Simulation summary

Task: estimate the r2SCAN meta-GGA result for SrSc2S4 (Pnma).
Answer: net magnetic moment 0.0 μB/atom

Task: estimate the DFT (PBEsol) result for CaRu2Al2B (P4/mmm).
Answer: volume 16 Å³/atom

Q: What does r2SCAN meta-GGA give for NbPd2 (Immm)?
A: The net magnetic moment is 0.0 μB/atom.

Task: estimate the r2SCAN meta-GGA result for Nb20Ge14C (P31m).
Answer: net magnetic moment 0.0 μB/atom

Q: What does r2SCAN meta-GGA give for LaRh3 (R-3m)?
A: The density is 10.28 g/cm³, the energy above competing phases is -1 meV/atom, the cohesive energy is 5.61 eV/atom and the states at Fermi level is 0.99 per eV per atom.

Q: What does DFT (PBEsol) give for a neutral scandium vacancy (VSc) in Sc6TcPd5 (Cmmm)?
A: The change of the net moment by a vacancy is 0.00 μB.

Q: What does an estimate of Ce³⁺'s light (r²SCAN+U ΔSCF and a learned potential's force constants) give for KLuMgSe3 (Cmcm)?
A: The estimated Stokes shift of Ce³⁺ is 0.12 eV and the estimated width of each of Ce³⁺'s two emission bands at 300 K is 135 meV.

Task: estimate the r2SCAN meta-GGA result for a Hf2Ge(103) slab (I4/mcm).
Answer: surface energy 2.3 J/m2

Task: estimate the r2SCAN meta-GGA result for η-carbide W6Fe6C.
Answer: density 14.40 g/cm³, energy above competing phases 76 meV/atom, cohesive energy 6.37 eV/atom and states at Fermi level 0.59 per eV per atom

Q: What does r2SCAN meta-GGA give for the (10-11) surface of 6H-BaTcO3 (P63/mmc)?
A: The adsorption energy of whole H2 in r2SCAN is -0.27 eV.

Q: What does r2SCAN meta-GGA give for GaTiTaO6 (P4_2nm)?
A: The density is 6.81 g/cm³, the energy above competing phases is 24 meV/atom and the cohesive energy is 6.49 eV/atom.

Q: What does r²SCAN+rVV10 give for Sc5Tl4 (P6_3/mcm) (remark: the magnetic order is undecided)?
A: The net magnetic moment is 0.1 μB/atom.

Task: estimate the HSEsol result for CdZn2Te3 (Cc).
Answer: calculated band gap 1.9 eV

Task: estimate the r²SCAN+rVV10 result for Cd2Tl5 (I4/mmm).
Answer: volume 27 Å³/atom

Task: estimate the HSE06 hybrid DFT result for Hf7SiO16 (P1).
Answer: calculated band gap with spin-orbit coupling 6.09 eV

Task: estimate the optB86b-vdW result for Nb2Se (P4/nmm).
Answer: density 7.76 g/cm³, energy above competing phases 9 meV/atom and states at Fermi level 0.65 per eV per atom